Computed values

Q: What does WC give for indium orthoarsenate (InAsO₄) (space group Cmcm) (remark: without LO-TO splitting)?
A: The maximum zone-center phonon frequency (no LO-TO splitting) is 817 cm⁻¹.

Task: estimate the r²SCAN result for MoPAs (space group C2/m) (remark: without LO-TO splitting).
Answer: maximum zone-center phonon frequency (no LO-TO splitting) 412 cm⁻¹

Q: What does HSE06 give for PdNi₂Al (space group P4/mmm) (-1% uniaxial strain along [001]) (remark: without LO-TO splitting)?
A: The maximum zone-center phonon frequency (no LO-TO splitting) is 291 cm⁻¹.

Q: What does SevenNet-l3i5 (machine-learned potential) give for RhCuTe₄ (space group P2/m) (+0.8% uniaxial strain along [100]) (remark: without LO-TO splitting)?
A: The maximum zone-center phonon frequency (no LO-TO splitting) is 187 cm⁻¹.

Task: estimate the HISS result for HfPdAl₂ (space group P4/mmm) (on the lattice of HfPdGa2) (remark: without LO-TO splitting).
Answer: maximum zone-center phonon frequency (no LO-TO splitting) 334 cm⁻¹

Measurements on unstrained CuAlO2 (delafossite, R-3m) find a highest zone-centre phonon of 767 cm⁻¹ (powder, Raman spectroscopy).
Task: estimate the r²SCAN result for 2H delafossite copper aluminum dioxide (+1.6% biaxial strain in the (10-10) plane) (remark: without LO-TO splitting).
Answer: maximum zone-center phonon frequency (no LO-TO splitting) 840 cm⁻¹

Task: estimate the PET-MAD-S 1.6 (machine-learned potential) result for TiNbZn₂ (space group P4/mmm) (+2% uniaxial strain along [100], other dimensions held) (remark: without LO-TO splitting).
Answer: maximum zone-center phonon frequency (no LO-TO splitting) 283 cm⁻¹

Task: estimate the HSE06 result for Li2PbSSe2 (space group Cmc21) (remark: without LO-TO splitting).
Answer: maximum zone-center phonon frequency (no LO-TO splitting) 337 cm⁻¹

Measurements on unstrained LiNbO3 (R-3) find a highest zone-centre phonon of 738 cm⁻¹ (powder, Raman scattering).
Q: What does r²SCAN give for ilmenite-type lithium metaniobate (+1% biaxial strain in the (0001) plane, other dimensions held) (remark: without LO-TO splitting)?
A: The maximum zone-center phonon frequency (no LO-TO splitting) is 780 cm⁻¹.

When YVO4 (I41/a) is measured, the highest zone-centre phonon is 829 cm⁻¹ (Raman).
Q: What does PET-OMAD-S (machine-learned potential) give for scheelite-type yttrium vanadate (remark: without LO-TO splitting)?
A: The maximum zone-center phonon frequency (no LO-TO splitting) is 818 cm⁻¹.

Q: What does r²SCAN give for Mn₂CSb (space group P6₃/mmc) (on the lattice of Nb2CSb) (remark: without LO-TO splitting)?
A: The maximum zone-center phonon frequency (no LO-TO splitting) is 371 cm⁻¹.

Measurements on MgO (rocksalt, Fm-3m) find a highest zone-centre phonon of 396 cm⁻¹ (single crystal, 300 K, infrared spectroscopic ellipsometry).
Task: estimate the PBEsol result for magnesium monoxide (MgO) (space group P4₂/mnm) (remark: without LO-TO splitting).
Answer: maximum zone-center phonon frequency (no LO-TO splitting) 608 cm⁻¹